Simulation summary

Task: estimate the r2SCAN+D4 result for F3PS (#164).
Answer: computed least direct gap 5.55 eV

Q: What does hybrid DFT (HSE06) give for CsSbP2S6 (P21)?
A: The computed least direct gap is 3.12 eV.

Q: What does DFT (r2SCAN) give for I4Mo3S (#12)?
A: The computed least direct gap is 1.48 eV.

Task: estimate the DFT (r2SCAN) result for B7H29Mg4 (#5).
Answer: computed least direct gap 6.91 eV

Task: estimate the HSEsol result for Br3CsCu2 (#63).
Answer: computed least direct gap 3.07 eV, density 4.83 g/cm³ and energy above competing phases -15 meV/atom
In the lab, it shows an optical gap of 3.89 eV (powder, photoluminescence excitation peak at room temperature).

Q: What does hybrid DFT (HSE06) give for BiBrPbTe2 (#186)?
A: The computed least direct gap is 1.71 eV.

Q: What does hybrid DFT (HSE06) give for Au2BiKP2 (#15)?
A: The computed least direct gap is 0.90 eV.

Q: What does r2SCANh give for GaGeTe (#166)?
A: The computed least direct gap is 1.03 eV, the computed band gap with spin-orbit coupling is 0.95 eV, the density is 5.24 g/cm³ and the energy above competing phases is -2 meV/atom.
In the lab, it shows a density of 5.46 g/cm³ (rhombohedral, calculated from lattice parameters, X-ray).

Q: What does hybrid DFT (HSE06) give for GaLiMg3O5 (#12)?
A: The computed least direct gap is 6.15 eV and the density is 4.21 g/cm³.

Q: What does r2SCAN+rVV10 give for GeS3Tl2 (#2)?
A: The computed least direct gap is 1.96 eV.

Task: estimate the r2SCAN+rVV10 result for CsCuSe2TeZr (#63).
Answer: computed least direct gap 0.07 eV

Q: What does hybrid DFT (HSE06) give for MnNi2O6 (#162)?
A: The computed least direct gap is 2.79 eV.

Q: What does r2SCAN0 give for Be2SiO4 (R-3)?
A: The computed least direct gap is 9.22 eV, the density is 3.02 g/cm³ and the energy above competing phases is -13 meV/atom.
Measurements on Be2SiO4 (R-3) find a band gap of 8.5 eV (single crystal, 300 K, estimate from VUV reflection and luminescence excitation spectra) and a density of 2.95 g/cm³ (phenakite, specific gravity).

Task: estimate the hybrid DFT (HSE06) result for Cs2MgSiSe4 (I-42m).
Answer: computed least direct gap 3.77 eV

Task: estimate the DFT (r2SCAN) result for BeZrN2 (Pnma).
Answer: computed least direct gap 0.65 eV

Task: estimate the hybrid DFT (HSE06) result for CaAuF5 (P-1).
Answer: computed least direct gap 4.70 eV

Task: estimate the DFT (PBE) result for CoO4Ta (#109).
Answer: computed least direct gap 0.68 eV

Q: What does r2SCAN+U+rVV10 give for FeHgI4 (#23)?
A: The computed least direct gap is 2.10 eV.

Q: What does hybrid DFT (HSE06) give for Cl6Cs2InTl (#225)?
A: The computed least direct gap is 3.96 eV.

Task: estimate the hybrid DFT (HSE06) result for C3La4 (#220).
Answer: computed least direct gap 0.87 eV

Task: estimate the hybrid DFT (HSE06) result for CdCsCuS2 (#119).
Answer: computed least direct gap 2.32 eV

Task: estimate the hybrid DFT (HSE06) result for F2Mn3O2 (#12).
Answer: computed least direct gap 1.53 eV

Q: What does hybrid DFT (HSE06) give for CaLi2Mo2N4 (#166)?
A: The computed least direct gap is 1.96 eV.

Task: estimate the DFT (r2SCAN) result for BaSrTi2O6 (Cm).
Answer: computed least direct gap 2.86 eV
Measurements on BaSrTi2O6 (alloy, Pm-3m) find a smallest direct gap of 3.96 eV (film, optical transmittance).

Task: estimate the hybrid DFT (HSE06) result for LaLuSeS2 (Cmc21).
Answer: computed least direct gap 1.91 eV

Q: What does hybrid DFT (HSE06) give for CdGeN2 (#33)?
A: The computed least direct gap is 2.24 eV.

Q: What does hybrid DFT (HSE06) give for MgZn(CN2)2 (R-3m)?
A: The computed least direct gap is 4.42 eV and the density is 3.25 g/cm³.

Q: What does hybrid DFT (HSE06) give for Br3Li6N (#14)?
A: The computed least direct gap is 3.48 eV.

Task: estimate the hybrid DFT (HSE06) result for BaHfLu2O6 (#4).
Answer: computed least direct gap 5.96 eV, density 9.13 g/cm³ and energy above competing phases 110 meV/atom

Q: What does hybrid DFT (HSE06) give for BeCFLiO3 (#146)?
A: The computed least direct gap is 8.54 eV, the density is 1.89 g/cm³ and the energy above competing phases is -4 meV/atom.

Task: estimate the r2SCAN+U result for CoCuO3 (#155).
Answer: computed least direct gap 1.05 eV

Q: What does hybrid DFT (HSE06) give for CuNa5O2S (#123)?
A: The computed least direct gap is 3.41 eV.